Calculations on La2AlRuO6 (P4/mmm) with LAK yield a density of states within about 0.2 eV of the Fermi level of 0.397 states/eV per atom.
Calculations on In2Mn2N3Cl3 (P-6m2) with DFT (LDA) yield a net moment of 0.67 μB/atom.
With DFT-PBEsol, we obtain for hexagonal W2Mn3Si (#194) (spins antiparallel between neighbouring (0001) planes) a density of 12.53 g/cm³ and a mean distance to the nearest neighbour of 2.457 Å.
With DFT-PBEsol, we obtain for orthorhombic KNaTaNbO6 (#47) (ε_biax = -2.4% in the (100) plane, all other strains zero) an energy relative to the unstrained cell of 26.22 meV/atom and a mean in-plane stress, positive in tension of -14.51 GPa.
With DFT-r2SCAN, we obtain for cubic NaTaO3 a volume of 12.3 Å³/atom. Experiment gives NaTaO3 (Pm-3m) a volume of 12.15 Å³/atom (diffraction).
With PBE+D2, we obtain for tetragonal Na2CaNI (#123) (under uniaxial strain of -3% in the [100] direction) (remark: doubtful: the gap is so narrow that the bands may be crossed or inverted) a calculated smallest direct gap of 0.042 eV.
Calculations on tetragonal GaSb (#119) with RPBE yield a lowest optical phonon at the zone centre (negative if imaginary) of 43.27 cm⁻¹.
With DFT-PBEsol, we obtain for tetragonal MnAuSb (#129) (lattice parameters set to LiAuSb values) a density of states at the Fermi level of 0.886 states/eV per atom, a spin polarisation near the Fermi level of -51.33 % and a largest spin moment on one atom of 3.610 μB. Measurements on unstrained MnAuSb (F-43m) find an ordered moment of 4.2 μB (for Mn).
Calculations on hexagonal GaTe (#186) with PBE+D3(BJ) yield an elastic constant C44 of 10.97 GPa.
Calculations on trigonal WTaSeTe3 (#156) with vdW-DF2 yield a density of states within about 0.2 eV of the Fermi level of 0.541 states/eV per atom.
With AM05, we obtain for Li2CSe3 (P63/mcm) (remark: without LO-TO splitting) a top optical phonon of 747 cm-1.
Calculations on orthorhombic ordered ZnSe0.2Te0.8 (#44) with DFT (LDA) yield a mean electron mass of 0.09 m_e.
Calculations on orthorhombic MgCdHf2O6 (#31) with DFT-PBEsol yield a mean electron mass of 0.40 m_e.
With vdW-DF-C09, we obtain for hexagonal SrAuAs (#194) (ε_biax = +3% in the (10-10) plane) an energy relative to the unstrained cell of 14.57 meV/atom and a mean in-plane stress, positive in tension of 3.021 GPa.
With revPBE, we obtain for Pt2Ge (P63/mmc) an energy of formation of -0.21 eV/atom.
With DFT-PBE, we obtain for rock-salt TlBr (Fm-3m) a Poisson's ratio (Hill average) of 0.328, a longitudinal speed of sound in a polycrystal of 2.033 km/s, a transverse speed of sound in a polycrystal of 1.029 km/s and an elastic Debye temperature of 101.7 K. In the lab, TlBr (CsCl type, Pm-3m) shows a longitudinal speed of sound of 2.133 km/s (single crystal, 293 K, Hill average of single-crystal constants, ultrasonic pulse) and a transverse speed of sound of 1.096 km/s (single crystal, 298 K, Hill average of single-crystal constants, ultrasonic pulse). In the lab, TlBr (Pm-3m) shows a Poisson's ratio of 0.32. In the lab, TlBr (cubic, Pm-3m) shows a Debye temperature of 116 K (single crystal).